Crystal; Symmetry; Case; Functional; Remark; Result; experiment
monoclinic Nb6C5; C2/m; -; LAK; -; cell volume per atom 12.7 Å^3/atom; volume 12.00 Å³/atom (diffraction)
chalcopyrite InCuSe2; -; -; DFT-LDA; -; cell volume per atom 23.6 Å^3/atom; volume 24.30 Å³/atom (293 K, diffraction)
hcp Cu; No. 194; -; DFT-LDA; -; cell volume per atom 11.0 Å^3/atom; Cu (Fm-3m): volume 11.50 Å³/atom (diffraction)
NiSi; Pmmn; -; DFT (r2SCAN); -; cell volume per atom 11.3 Å^3/atom; NiSi (Pnma): volume 12.10 Å³/atom (diffraction)
AlCaLiP2; No. 47; -; DFT (PBE); without LO-TO splitting; top zone-centre optical mode 427 1/cm; -
ordered AlP0.5As0.5; No. 156; +2.4% shear strain between [1-100] and [0001]; DFT (PBE); -; directionally averaged hole effective mass (harmonic mean) 0.335 m_e; -
GaNi3; No. 221; -; DFT (r2SCAN); -; "density of electronic states g(E) within roughly 0.2 eV on either side of the Fermi level 0.571 states/eV per atom; mean Fermi velocity ⟨v_F⟩ 3.079 10⁵ m/s; spin polarisation in the vicinity of the Fermi level -61.44 %; maximum atom-resolved spin moment 0.382 Bohr magnetons"; -
14H-SiC; P3m1; +1.6% biaxial strain in the (0001) plane, other dimensions held; PBE+D3(BJ); -; computed band gap 1.75 eV; unstrained SiC (6H, P63mc): band gap 3.0 eV (indirect)